DFT results

At the WC level, orthorhombic Ta₂TiC₃ (tantalum titanium carbide) (Immm) shows a density of electronic states g(E) within roughly 0.2 eV on either side of the Fermi level of 0.310 states/eV per atom.

According to DFT (PBEsol), monoclinic Ti₂Nb₂MoN₅ (titanium niobium molybdenum nitride) (Cm) has a minimum first-shell coordination distance d_min of Ti of 2.052 Å and a maximum distance from Ti to its first-shell neighbors of 2.165 Å.

At the DFT (PBEsol) level, tetragonal BaLi₂Se₂ (barium lithium selenide) (I4/mmm) shows a calculated Eg (direct) of 1.546 eV.

According to SevenNet-0 (machine-learned potential), tetragonal Ba₂ZrPbO₆ (barium zirconium lead oxide) (P4/mmm) has an enthalpy of formation of -2.50 eV/atom.

According to PET-OMat-S (machine-learned potential), orthorhombic PbPdO₂ (lead palladium oxide) (Imma) (+0.75% uniaxial deformation along [001]) has a cell volume per atom of 15.8 Å3/atom. Experiment gives unstrained PbPdO2 (Imma) a volume of 15.05 Å³/atom (diffraction).

According to PET-OMat-S (machine-learned potential), monoclinic GeNi₃PtSi₃ (Pm) has an enthalpy of formation of -0.46 eV/atom.

At the DFT (PBE) level, tetragonal HfO₂ shows a relative energy vs. the P21/c polymorph of 56.18 meV per atom.

According to DFT-LDA, h-BN (P6₃/mmc) has a cell volume per atom of 8.8 Å3/atom. Measurements on it find a volume of 9.04 Å³/atom (diffraction).

At the DFT (PBE) level, trigonal SrMg₂SnH₈ (strontium magnesium tin hydride) (P-3m1) shows a calculated Eg of 1.13 eV.

According to PBE+D3, hexagonal RbC₈ (rubidium carbide) (P6/mmm) ((0001) in-plane biaxial strain of +1%) has a density of electronic states g(E) within roughly 0.2 eV on either side of the Fermi level of 0.241 states/eV per atom and an average in-plane stress (tensile positive) of 6.071 GPa.

According to PBE+U, tetragonal Gd₄Ni₃Al₁₆ intermetallic (P4/mmm) has a cell volume per atom of 17.9 Å3/atom.

At the r²SCAN+D3(BJ) level, rhombohedral BiGaSe₂Te (R3m) shows an enthalpy of formation of -0.35 eV/atom.